First-principles data

HISS+SOC gives rhombohedral PbCd4S3Te2 [R3m] a calculated min. direct gap of 0.979 eV and an orientationally averaged effective hole mass (harmonic average) of 0.292 m₀.
LDA (VWN) gives rock-salt MgSe [Fm-3m] (+1.2% uniaxial strain along [001]) a calculated min. direct gap of 2.216 eV. Measurements on unstrained MgSe (zinc blende, F-43m) find a band gap of 4.05 eV (300 K).
HSE predicts that orthorhombic ordered Ga0.75Al0.25P0.5As0.5 [Pmm2] (at 1 gigapascals) has a calculated min. direct gap of 2.070 eV.
HSE06+D3 gives HBr phase III [Cmc21] a calculated min. direct gap of 6.044 eV.
GGA-PBEsol gives Na2Bi2O2SSe [P4mm] a calculated min. direct gap of 1.333 eV.
DD-PBE0+SOC gives MgV2O6 [C2/m] a calculated min. direct gap of 5.206 eV.
HSE gives trigonal Mg5CdS4Te2 [P3m1] a calculated min. direct gap of 1.979 eV and an orientationally averaged effective hole mass (harmonic average) of 0.497 m₀.
HSE predicts that monoclinic ZnB2O4 [C2/c] has a calculated min. direct gap of 6.805 eV.
optB88-vdW predicts that rhombohedral LaYO3 [R32] has a calculated min. direct gap of 4.214 eV.
HSE gives C-type Lu2Si2O7 (at 8 gigapascals) a calculated min. direct gap of 6.669 eV. In experiments on Lu2Si2O7 (C2/m) at ambient pressure, the optical gap is 7.15 eV (10 K, exciton peak in synchrotron VUV luminescence excitation).
HSE03 gives trigonal AlAgSe2 [P3m1] (in the AgAlS2 lattice) a calculated min. direct gap of 2.338 eV. As measured, unstrained AlAgSe2 (I-42d) has a band gap of 2.7 eV (powder, diffuse reflectance).
M05 predicts that monoclinic ZnBa2O2Cl2 [C2/m] has a calculated min. direct gap of 6.952 eV.
HSE06+D3(BJ) gives As4S5 [P21] a calculated min. direct gap of 2.652 eV.
HSE predicts that tetragonal LuBaO2Cl [P4mm] (in the BaLaO2Cl lattice) has a calculated min. direct gap of 4.682 eV.
DD-r2SCANH predicts that K2ZnCdSTe2 [Cm] has a calculated min. direct gap of 3.175 eV.
HSE gives trigonal NaCsPH [P3m1] a calculated min. direct gap of 1.976 eV.
HSE predicts that triclinic Ga4In2NP4As [P1] (+0.5% equibiaxial strain in (100)) has a calculated min. direct gap of 1.008 eV, an elastic strain energy of 0.510 meV/atom and an average of the two in-plane principal stresses (tension taken as positive) of 0.790 GPa.
B3PW91 gives In2B2AsP3 [Pm] a calculated min. direct gap of 1.219 eV.
DD-PBE0 gives rhombohedral AlFBrI [R3m] (in the ScFBrI lattice) a calculated min. direct gap of 2.726 eV.
HSE predicts that monoclinic La2S3 [C2/c] has a calculated min. direct gap of 3.030 eV. Experimentally, La2S3 (γ, Th3P4-defect structure, I-43d) has an optical gap of 2.8 eV.
HISS gives monoclinic Sn3Pb3Se2Te4 [C2/m] a calculated min. direct gap of 0.542 eV.
Hartree-Fock predicts that calcite CaCO3 (at 4 gigapascals) has a calculated min. direct gap of 16.84 eV.
HSE predicts that rhombohedral InScCO [R-3m] has a calculated min. direct gap of 0.649 eV and an orientationally averaged effective hole mass (harmonic average) of 0.300 m₀.
HSE gives orthorhombic SnHgCd2S4 [Pmm2] (in the Cd2HgZnS4 lattice) a calculated min. direct gap of 1.813 eV.
PBEsol+U gives trigonal SnTi2O6 [P-31m] a calculated min. direct gap of 2.563 eV.
HSE12 gives stibnite Sb2S3 a calculated min. direct gap of 2.187 eV. In the lab, it shows a smallest direct gap of 1.72 eV (single crystal, optical absorption).
DD-RSH-CAM gives monoclinic ordered GeS0.25Se0.25Te0.5 [Pm] a calculated min. direct gap of 1.062 eV.
HSE06+D3 gives tetragonal ordered YOBr0.5I0.5 [P4mm] (shear strain of +4.5% between the [110] and [001] directions) a calculated min. direct gap of 4.839 eV, an elastic strain energy of 1.129 meV/atom and a τ of 0.387 GPa.
HSE12 predicts that hexagonal ScGaInP3 [P6_3mc] has a calculated min. direct gap of 1.920 eV.
HSE gives BeCu2SnSeS3 [P1] (at 5 GPa) a calculated min. direct gap of 1.831 eV.
r²SCAN gives rhombohedral Zn3Cd3MgSe7 [R3m] a calculated min. direct gap of 1.354 eV.
HSE predicts that rhombohedral BaCsF3 [R3c] (in the FrBaF3 lattice) has a calculated min. direct gap of 7.553 eV.